Calculated properties

Calculations on a 2D slab of Hf$_3$S$_5$Se (R3) (1 ML) with DFT-LDA yield an EA of 5.39 eV.
With DFT-LDA, we obtain for a 2D slab of GeS$_2$ (germanium(IV) sulfide) (P4$_2$/nmc) (thickness of 3 layers) an EA of 4.81 eV.
Calculations on the (11-20) surface of Cd$_2$HgS$_2$Te (P3m1) (6.4 Å slab) with PW91 yield an EA of 4.15 eV.
With DFT (PBEsol), we obtain for the (110) surface of chalcopyrite copper gallium telluride (4.2 Å slab) an EA of 3.80 eV.
Calculations on the (11-20) surface of La$_2$YLuO$_6$ (P3m1) (7.5 Å slab) with DFT (PBEsol) yield an EA of 1.33 eV.
With r2SCAN meta-GGA, we obtain for the (110) surface of sphalerite zinc telluride (13.1 Å slab) an EA of 3.26 eV. In the lab, ZnTe (F-43m) shows an electron affinity of 3.5 eV (300 K).
With DFT-LDA, we obtain for a sheet of α-GeSe (Pnma) (3 layers) an EA of 3.85 eV. Measurements on GeSe (Pnma) find an electron affinity of 4.27 eV (ionisation energy less the band gap).
Calculations on the (110) surface of diamond (carbon) (20.1-Å-thick slab passivated with hydrogen) with r2SCAN meta-GGA yield an EA of 0.60 eV.
Calculations on the (100) surface of Cs3BrI2 (Cmmm) (12.6 Å film) with PBE0@PBE yield an EA of 0.84 eV.
With DFT (PBE), we obtain for the (11-20) surface of YAlN$_2$ (P3m1) (5.2 Å slab) an EA of 2.27 eV.
With DFT (PBE), we obtain for a sheet of FeCl3 an EA of 6.60 eV.
With DFT-LDA, we obtain for the (110) surface of Na$_2$S (disodium sulfide) (Fm-3m) (15.8 Å slab) an EA of 2.61 eV.
With PBE+D3(BJ), we obtain for a 2D slab of WMoS$_2$Te$_2$ (Pm) (1 ML) (remark: doubtful) an EA of 4.84 eV.
Calculations on the (0001) surface of beta-Ge3N4 (P63/m) (4.6 Å film) with HSE06@PBE yield an EA of 5.46 eV.
With DFT-LDA, we obtain for the (110) surface of 3C-silicon carbide (F-43m) (4.7-Å-thick slab passivated with hydrogen) an EA of 2.81 eV.
Calculations on a 2D slab of tungstenite (tungsten disulphide) (P6$_3$/mmc) (thickness of 4 layers) with r²SCAN+rVV10 yield an EA of 4.12 eV. When WS2 (R3m) is measured, the electron affinity is 3.62 eV (film, 1 layer, inverse photoemission with UPS).